First-principles data

LDA gives Li3In (Fm-3m, No. 225) (in the Li3Cd lattice) a density of states within about 0.2 eV of the Fermi level of 0.369 states/eV per atom, a mean Fermi velocity of 8.832 10⁵ m/s, a shear modulus (Hill average) of 21.78 GPa, a Young's modulus (Hill average) of 54.51 GPa, an elastic constant C11 of 49.73 GPa and an elastic constant C12 of 29.96 GPa.
CHGNet 0.3.0 (machine-learned potential) gives CoCdZn4O6 (R3, No. 146) (remark: without LO-TO splitting) a highest zone-center phonon frequency of 491 cm⁻¹.
HSE06@PBE gives Na2ZnPbO4 (C2221, No. 20) a calculated band gap of 2.33 eV.
r²SCAN gives Ga2PAs (P3m1, No. 156) a mean electron effective mass of 0.15 electron masses.
PBE predicts that NaAsSe2 (R-3m, No. 166) (remark: doubtful) has a hole mass (harmonic mean over directions) of 0.909 m_e.
r2SCAN+D3(BJ) gives PCl3 (P63, No. 173) an elastic constant C33 of 8.66 GPa, an elastic constant C44 of 5.55 GPa and a Poisson's ratio (Hill average) of 0.298.
LDA gives a sheet of InGaSSe (-1.5% biaxial strain in its plane) a mean distance to the nearest neighbour of 2.460 Å, a height between the outermost atoms of 5.030 Å, a shortest distance from In to its first shell of neighbours of 2.557 Å and a longest distance from In to its first shell of neighbours of 2.566 Å.
revPBE predicts that VGeO4 (Cmmm) (on the lattice of MnGeO4) has a density of states within about 0.2 eV of the Fermi level of 0.454 states/eV per atom, a spin polarisation near the Fermi level of 98.14 % and a largest spin moment on one atom of 0.980 μB.
PBEsol predicts that Ga3AlN2P2 (P3m1) (+1% biaxial strain in the (11-20) plane) has a lattice constant a of 3.521 Å, a lattice constant c of 11.77 Å, a density of 4.325 g/cm³, a mean distance to the nearest neighbour of 2.053 Å, a shortest distance from P to its first shell of neighbours of 2.260 Å and a longest distance from P to its first shell of neighbours of 2.369 Å.
PBEsol gives WS (P-6m2, No. 187) (in the NbS lattice) a density of states within about 0.2 eV of the Fermi level of 0.848 states/eV per atom and a mean Fermi velocity of 5.540 10⁵ m/s.
LAK gives PbAl2SnO6 (R32, No. 155) a calculated band gap of 0.33 eV.
PBEsol gives TaNi3GeSi3 (Pm, No. 6) ((001) plane strained biaxially by +1.5%) a lattice constant a of 5.747 Å, a lattice constant b of 2.945 Å, a lattice constant c of 6.332 Å, a density of 7.966 g/cm³, a mean distance to the nearest neighbour of 2.366 Å and a shortest distance from Ge to its first shell of neighbours of 2.444 Å.
PBE predicts that BaHI (P4/nmm, No. 129) (shear strain of +2.25% between the [100] and [001] directions) has a mean electron effective mass of 0.59 electron masses.
PBEsol gives alpha-MoB (uniaxial strain ε = +2% along [110]) a density of states within about 0.2 eV of the Fermi level of 0.341 states/eV per atom, an energy relative to the unstrained cell of 6.897 meV/atom and a uniaxial stress, positive in tension of 10.71 GPa.
PBE+D3 predicts that LaCuGa3 (I-4m2) has a density of states within about 0.2 eV of the Fermi level of 0.265 states/eV per atom.
r²SCAN gives Zn3InScO6 (R3m, No. 160) (uniaxial strain ε = +2% along [11-20]) a mean electron effective mass of 0.31 electron masses.
LDA predicts that MgZn3O4 (Pm) has a volume of 11.6 Å³ per atom.
PBE+U gives RbK2CrF7 (P4/mbm, No. 127) a lattice constant a of 8.119 Å and a lattice constant c of 5.721 Å.
PBE predicts that a freestanding sheet of Ba3SnO4 (+2% uniaxial strain along the shortest lattice vector) (remark: doubtful) has an electron affinity of 2.86 eV.
PBE+D3 gives Ga7AlSb8 (P-4m2) (remark: doubtful: it includes the strain energy of another functional's geometry) a formation energy of -0.17 eV per atom.
PBE+D3 predicts that CuC5N3H4S (P21, No. 4) (at 6 GPa) has a volume of 9.6 Å³ per atom. In the lab, CuC5N3H4S (P21) at ambient pressure shows a volume of 12.08 Å³/atom (293 K, diffraction).
PBE predicts that HfNb2N3 (C2/m, No. 12) has a density of states within about 0.4 eV of the Fermi level of 0.315 states/eV per atom.
PBEsol gives SnSiO4 (Cmmm) (on the lattice of GeSiO4) a mean electron effective mass of 0.38 electron masses.
PBE gives W3Mo2 (C2/m, No. 12) ((010) plane strained biaxially by -1%) a volume of 15.9 Å³ per atom.